Calculations on Cu3In2O6Y (space group C2/m) with PET-OMAD-S (machine-learned potential) yield a cell volume per atom of 14.1 A^3/atom. With PBEsol, we obtain for AgIn (space group P-3m1) a minimum optical phonon frequency ω_min at the Γ point (imaginary modes negative) of 35.39 cm-1. Experimentally, unstrained CaS (Fm-3m) has a volume of 23.03 Å³/atom (diffraction). Calculations on B1 calcium monosulfide (-0.8% biaxial strain in the (111) plane) with PET-OMat-S (machine-learned potential) yield a cell volume per atom of 23.1 A^3/atom. Calculations on Cu4I3Br (space group P-43m) with GFN1-xTB (tight binding) yield a cell volume per atom of 28.5 A^3/atom. As measured, Pb (Fm-3m) has a volume of 30.33 Å³/atom (diffraction). Calculations on face-centered cubic elemental lead with PBE yield a cell volume per atom of 31.9 A^3/atom. Calculations on AuHf2 (space group I4/mmm) (+1.6% biaxial strain in the (001) plane) with PBEsol yield a ρab (phonon-limited, 300 K) of 33.82 μΩ cm, a phonon resistivity ρph parallel to c at T = 300 K of 38.39 μΩ cm, an e-ph coupling constant of 0.402 and a conduction-electron mean free path at 300 K of 6.632 nm. Experiment gives Ga0.5In0.5P (alloy, F-43m) a band gap of 1.9 eV (298 K, direct, random alloy (disordered Ga/In)). With LDA, we obtain for CuAu-ordered GaInP2 (space group P-4m2) a calculated minimum direct energy gap of 0.953 eV. With PBEsol+D3(BJ), we obtain for zinc-blende aluminum monophosphide (+1.2% biaxial strain in the (001) plane) an E_strain of 2.154 meV/atom and a mean in-plane stress (negative in compression) of 1.451 GPa.